First-principles data

rev-vdW-DF2 run on ZnCdOF₂ in C2, No. 5 finished: volume per atom = 13.2 A^3/atom
r2SCAN+rVV10 run on BaLi₂GeS₄ in I4̄2m, No. 121 finished: volume per atom = 22.2 A^3/atom
r²SCAN run on Ag2IrNbS4 in R3m finished: volume per atom = 19.5 A^3/atom
r²SCAN run on BaAg2Te2 in C2/m finished: volume per atom = 31.4 A^3/atom
r²SCAN run on Li₂B₂Se₅ in Cmcm, No. 63 finished: volume per atom = 23.5 A^3/atom; vs lab value: Li2B2Se5 (C2/c): volume 18.25 Å³/atom (diffraction)
r2SCAN+rVV10 run on Mg9Se8I2 in P-3m1 finished: volume per atom = 22.3 A^3/atom
r²SCAN run on Cu₂BaS₂ in P3̄m1, No. 164 finished: volume per atom = 20.1 A^3/atom; vs lab value: Cu2BaS2 (Pnma): volume 19.51 Å³/atom (diffraction)
r2SCAN+rVV10 run on Bi₄Cd₃Ba₂ in Cmce, No. 64 finished: volume per atom = 31.5 A^3/atom
r²SCAN run on AlLiCs₂F₆ in P3̄m1, No. 164 finished: volume per atom = 16.5 A^3/atom
r²SCAN run on AlAu₂Lu in Fm3̄m, No. 225 finished: volume per atom = 18.8 A^3/atom
r²SCAN run on CoCu₂Sr₂O₂Se₂ in I4/mmm, No. 139 finished: volume per atom = 16.8 A^3/atom; vs lab value: volume 16.72 Å³/atom (298 K, diffraction)
r²SCAN run on TaPd2 in Immm finished: volume per atom = 15.5 A^3/atom; vs lab value: volume 15.36 Å³/atom (diffraction)